{"formula": "CrCu3", "sg": "Pmmn", "case": "on the lattice of CrRh3", "xc": "r2SCAN", "net spin moment [Bohr magnetons per atom]": 1.01}
{"formula": "copper iron disulfide", "sg": "I-4", "xc": "OFR2", "net spin moment [Bohr magnetons per atom]": 0.00}
{"formula": "MnAlSbS", "sg": "R3m", "xc": "TASK", "remark": "not the ground state", "net spin moment [Bohr magnetons per atom]": 1.25}
{"formula": "Np2Pt2In", "sg": "P4/mbm", "xc": "r2SCAN", "remark": "not the ground state", "net spin moment [Bohr magnetons per atom]": 1.51}
{"formula": "Ta2W6NbCo", "sg": "Amm2", "xc": "r2SCAN", "net spin moment [Bohr magnetons per atom]": 0.20}
{"formula": "AgNi2VS4", "sg": "P-42m", "case": "+1% biaxial strain in the (001) plane", "xc": "LDA", "remark": "doubtful: the smearing may have much effect on the result", "net spin moment [Bohr magnetons per atom]": 0.00}
{"formula": "MnC18N5H16O4", "sg": "P-1", "xc": "RS-DDH", "net spin moment [Bohr magnetons per atom]": 0.09}
{"formula": "Ca2IrAlO6", "sg": "C2/m", "case": "on the lattice of Ca2IrGaO6", "xc": "PBEsol", "net spin moment [Bohr magnetons per atom]": 0.11}
{"formula": "PuRh2Si2", "sg": "I4/mmm", "case": "+2% biaxial strain in the (100) plane", "xc": "PBEsol+SOC", "remark": "not the ground state", "net spin moment [Bohr magnetons per atom]": 0.96}
{"formula": "Ta2Mn3Al", "sg": "P4/mmm", "xc": "r2SCAN+SOC", "net spin moment [Bohr magnetons per atom]": 0.93}
{"formula": "MnNi6Ga", "sg": "P4/mmm", "case": "-2.4% uniaxial strain along [001], other dimensions held", "xc": "PBEsol", "net spin moment [Bohr magnetons per atom]": 0.61}
{"formula": "Ca2Co2Cu", "sg": "Immm", "case": "spins 120° spiral", "xc": "PBEsol", "net spin moment [Bohr magnetons per atom]": 0.00}
{"formula": "MnZnSc4Se8", "sg": "F-43m", "xc": "PBEsol", "net spin moment [Bohr magnetons per atom]": 0.36}
{"formula": "Ti6Ga2C", "sg": "Fm-3m", "xc": "optPBE-vdW", "net spin moment [Bohr magnetons per atom]": 0.21}
{"formula": "Fe6InSi", "sg": "P-6m2", "xc": "MS2", "net spin moment [Bohr magnetons per atom]": 1.66}
{"formula": "Lu3Co2Zn", "sg": "P4/mmm", "xc": "PBEsol+U", "net spin moment [Bohr magnetons per atom]": 0.09}
{"formula": "Cd2EuSb2", "sg": "P-3m1", "xc": "PBEsol+SOC", "net spin moment [Bohr magnetons per atom]": 1.38, "experimental value": "saturation moment per atom 1.4 μB (trigonal, single crystal, in a saturating field, 2 K, isothermal magnetisation)"}
{"formula": "Y2FeC", "sg": "Immm", "case": "spins ferromagnetic", "xc": "LDA", "net spin moment [Bohr magnetons per atom]": 0.12}
{"formula": "V2Mn3CoGa2", "sg": "R3m", "xc": "r2SCAN", "remark": "doubtful", "net spin moment [Bohr magnetons per atom]": 0.96}
{"formula": "MnIn2SnO6", "sg": "R3", "case": "-1.5% biaxial strain in the (10-10) plane", "xc": "HSE06", "net spin moment [Bohr magnetons per atom]": 0.50}
{"formula": "Ni2Cu3", "sg": "Immm", "case": "+2% biaxial strain in the (100) plane, other dimensions held", "xc": "PBEsol", "net spin moment [Bohr magnetons per atom]": 0.06}
{"formula": "NiPt", "sg": "P2/m", "case": "+3% uniaxial strain along [001]", "xc": "r2SCAN", "net spin moment [Bohr magnetons per atom]": 0.57, "experimental value": "unstrained NiPt (disordered, Fm-3m): saturation moment per atom 0.25 μB (disordered, vibrating sample magnetometer)"}
{"formula": "Pd8Ni3Pt", "sg": "P1", "case": "+1.6% uniaxial strain along [100], other dimensions held", "xc": "r2SCAN", "net spin moment [Bohr magnetons per atom]": 0.49}
{"formula": "Co3Sn2AgIn2", "sg": "R3m", "xc": "BEEF-vdW", "net spin moment [Bohr magnetons per atom]": 0.15}